Calculated properties

Q: What does r2SCAN give for a sheet of WAsBr (+1% biaxial strain in its plane) (remark: doubtful)?
A: The D(E) averaged from about 0.2 eV below to about 0.2 eV above EF is 0.195 states/eV per atom.

Task: estimate the PBEsol result for NbSnS2 (P63/mmc) (at 1.5 GPa).
Answer: cell volume per atom 20 Å³ per atom
As measured, NbSnS2 (P63/mmc) at ambient pressure has a volume of 20.78 Å³/atom (diffraction).

Q: What does HSE06@PBE give for ordered InGa0.5Al0.5O3 (R3) ((0001) in-plane biaxial strain of -3%)?
A: The computed min. direct gap is 4.048 eV.

Q: What does r2SCAN give for MnCoFe2 (R3m) (remark: doubtful: it includes the strain energy of another functional's geometry)?
A: The ΔEf is 0.2 eV atom⁻¹.

Q: What does SevenNet-0 (machine-learned potential) give for Sn2PbBaO6 (P4/mmm) ((001) in-plane biaxial strain of -1.6%)?
A: The cell volume per atom is 14 Å³ per atom.

Task: estimate the WC result for zinc blende ZrC (F-43m).
Answer: cell volume per atom 16 Å³ per atom
Measurements on ZrC (Fm-3m) find a volume of 12.98 Å³/atom (298 K, diffraction).

Task: estimate the PBEsol result for MoHfLiNaO6 (R3) (remark: without LO-TO splitting).
Answer: ω_max(Γ) 888 cm^-1

Task: estimate the WC result for Pb4Sn2C3Ge3 (P3m1).
Answer: computed energy gap 0.0 eV

Q: What does PBEsol give for In3Au2Co (P3m1)?
A: The cell volume per atom is 19 Å³ per atom.

Task: estimate the bond-order (force field) result for Cd2SeTe (R3m).
Answer: Voigt–Reuss–Hill shear modulus 17.63 GPa, Young's modulus (Voigt–Reuss–Hill average) 46.62 GPa and energy relative to the P3m1 phase -1.03 meV atom⁻¹

Task: estimate the PBE result for SnNi2Ga2 (P4/mbm) (lattice fixed to that of Hf2Ni2Sn).
Answer: D(E) averaged from about 0.2 eV below to about 0.2 eV above EF 0.706 states/eV per atom

Q: What does SevenNet-0 (machine-learned potential) give for ordered SnS1.25Se0.75 (Cm) (under biaxial strain of -2.4% in the (001) plane, other dimensions fixed)?
A: The strain energy per atom is 7.296 meV atom⁻¹ and the ⟨σ∥⟩ (tension positive) is -2.022 GPa.

Q: What does Stillinger-Weber (force field) give for HgCd2SeTe2 (P3m1) ((0001) in-plane biaxial strain of -0.75%)?
A: The cell volume per atom is 32 Å³ per atom.

Task: estimate the r2SCAN result for Co3Ni (Pm-3m).
Answer: D(E) averaged from about 0.2 eV below to about 0.2 eV above EF 0.766 states/eV per atom, average Fermi velocity 3.734 10⁵ m/s, spin polarization near EF -67.22 %, Voigt–Reuss–Hill shear modulus 90.78 GPa, Young's modulus (Voigt–Reuss–Hill average) 238.6 GPa and elastic tensor component C11 260.2 GPa

Q: What does GLLB-SC give for CdZn3Te4 (Cm)?
A: The electron band mass is 0.10 m_e.

Q: What does PBE+U give for Zn8CoMgO10 (P3m1)?
A: The cell volume per atom is 12 Å³ per atom.

Task: estimate the SevenNet-l3i5 (machine-learned potential) result for cubic elpasolite CrKRb2F6.
Answer: bulk elastic modulus 34 GPa

Q: What does r2SCAN give for melilite-type MgBa2Ge2O7?
A: The direction-averaged hole mass mh (harmonic mean) is 7.865 m_e.

Q: What does PBE0@PBE give for ordered Mg0.5Zn0.5O (Pmc21) (ε_[100] = -2%, uniaxial)?
A: The computed energy gap is 4.6 eV.
Experiment gives Mg0.5Zn0.5O (alloy) a band gap of 4.5 eV (film).

Q: What does HSE06@PBE give for Sn2HfGeO8 (Cm)?
A: The computed energy gap is 3.5 eV.

Task: estimate the PBE+D3(BJ) result for HgLiB2C2 (P-3m1) (at p = 6 GPa).
Answer: cell volume per atom 10 Å³ per atom

Task: estimate the PBEsol result for Cs2NaLaCl6 (Fm-3m) (on the lattice of Cs2NaInCl6) (remark: without LO-TO splitting).
Answer: ω_max(Γ) 319 cm^-1

Q: What does HSE06+D3(BJ) give for SbAsF6 (Pm)?
A: The computed min. direct gap is 6.359 eV.

Task: estimate the HSE06@PBE result for ordered Hf0.5Zr0.5O2 (R-3m) (at p = 3 GPa).
Answer: computed energy gap 5.5 eV

Q: What does LDA give for Cd5STe4 (R3m) (remark: doubtful: it includes the strain energy of another functional's geometry)?
A: The ΔEf is -0.4 eV atom⁻¹.

Task: estimate the PBE result for AlAuNi (I-4m2).
Answer: cell volume per atom 17 Å³ per atom

Q: What does PBEsol give for W2MoSi6 (C222) (+0.5% biaxial strain in the (001) plane)?
A: The min. optical phonon freq. at Γ (imag. as negative) is 155.7 cm^-1.

Q: What does r2SCAN give for InPO4 (Pnma)?
A: The ΔEf is -2.3 eV atom⁻¹.

Task: estimate the PBE result for antifluorite PbMg2 (ε_[001] = -1.5%, uniaxial).
Answer: cell volume per atom 27 Å³ per atom
Experiment gives unstrained PbMg2 (Fm-3m) a volume of 26.38 Å³/atom (293 K, diffraction).

Task: estimate the PBEsol result for NiPtCoMn (Pmmm).
Answer: cell volume per atom 12 Å³ per atom

Q: What does r2SCAN give for B2 AlIr (Pm-3m) (uniaxial strain ∥ [111]: -3%, transverse dimensions constant)?
A: The computed energy gap is 0.0 eV.

Q: What does GFN1-xTB (tight binding) give for WMoSe4 (P-6m2) (-1.2% biaxial strain in the (0001) plane)?
A: The cell volume per atom is 19 Å³ per atom.